At the rev-vdW-DF2 level, Al₃TlP₂Se₂ (space group I-4m2) shows a formation energy of -0.69 eV/atom.
At the VASP (PBE) level, the Si-terminated 3C-SiC(111) surface fully covered with Br, I and NC in a 1:1:1 ratio shows a grafting energy of 0.409 eV per site.
According to PBE, the Ni₂La(10-11) surface (space group P6/mmm) (ISPIN = 1) has a work function of 3.19 eV.
According to VASP (PBEsol with hybrid band edges), Be-doped BP (10^18.8 cm⁻³) grown at 900 °C with an anion share of 0 (remark: in holes, at the solubility limit) has a log10 of the doping limit per cm³ of 18.09.
According to r2SCAN (on a learned potential's structures, which DFT didn't relax again where its forces were small, with any size correction from that potential's own relaxations), HfSr₂GeO₆ (space group I4/m) (ion: Cu, by: interstitial, directions: 1) has a migration barrier for interstitial Cu of 1.29 eV.
At the HSE06 level, B₄AsP₃ (space group P-43m) shows a theoretical band gap of 1.89 eV.
According to PET-OMat, Ti₅CN₇ (space group Pmmm) (temperature: 1600) has a mean linear thermal expansion from 300 K to 1600 K in dynamics under a universal potential of 10.9 10⁻⁶/K.
At the DFT code (PBEsol) level, Si: the Si(001) surface with 1 B, 1 Ge and 1 Si added, structure 22fe9d shows an energy from the start of 0.88 eV.
At the VASP (PBEsol with hybrid band edges) level, ZnTe:P (5% CdTe, [P] = 10^19.75 cm⁻³, growth temperature 1000 °C, anion share 0.2) (remark: in holes, at the solubility limit) shows a log10 of the doping limit per cm³ of 19.33.
According to vdW-DF-cx, RbKI (space group R3m) has a formation energy of -0.94 eV/atom.
According to r2SCAN+rVV10, CdSb₂Te₄ (space group R-3m) has a formation energy of -0.22 eV/atom.
According to PBE, CuNa₂H₃ (space group P-62m) has a magnetic moment of 0.00 μB/atom.
At the PBE level, the AlB2-type ScB₂(10-12) surface (space group P6/mmm) shows a surface energy of 2.93 J/m2.
According to r²SCAN, Co₂Pr₂I (space group P6₃/mmc) has a density of 6.81 g/cm³, an energy above competing phases of -74 meV/atom and a states at Fermi level of 0.52 per eV per atom.
At the r²SCAN level, Th2Ir2In (space group P4/mbm) shows a formation energy of -0.93 eV/atom.
According to HSE06, Ge5O6F8 (space group C2/m) has a theoretical band gap of 4.71 eV.
According to r²SCAN, DyPtAs (space group P63/mmc) has a density of 11.96 g/cm³, an energy above competing phases of -19 meV/atom and a states at Fermi level of 0.22 per eV per atom.
At the r²SCAN level, HfO2: polar orthorhombic HfO2 with 1 N, 1 Y and 1 H added, and 1 Hf and 1 O removed, in charge state −1, structure 8a64a1 shows an energy from the start of -0.89 eV.
At the r²SCAN level, rhombohedral GaLaO₃ shows a density of 7.23 g/cm³, an energy above competing phases of -15 meV/atom and a cohesive energy of 6.02 eV/atom. In the lab, GaLaO3 (perovskite, Pnma) shows a density of 7.208 g/cm³ (from unit-cell volume).
At the diode avalanche simulation with ionisation coefficients from HSE06-matched PBE bands and PBE phonons level, a 0.95 µm, 1×10¹⁵ cm⁻³ doped GaAs layer shows a breakdown voltage of 29.3 V.
At the PBE perturbation theory for the electronic part and Born charges, with r2SCAN-D4 force constants level, SiO₂ of TON topology incorporating 0 CH₂ bridging units shows a static permittivity of 3.47.
At the r²SCAN level, Ga₃PtRh (space group P3m1) shows a volume of 15.8 Å³/atom.
At the r2SCAN+rVV10 level, YKS₂ (space group R-3m) shows a density of 3.13 g/cm³, an energy above competing phases of -213 meV/atom and a cohesive energy of 5.06 eV/atom.
According to r²SCAN, Sn₃Np (space group Pm-3m) has a volume of 25.6 Å³/atom. Experiment gives Sn3Np (Pm-3m) a volume of 24.77 Å³/atom (diffraction).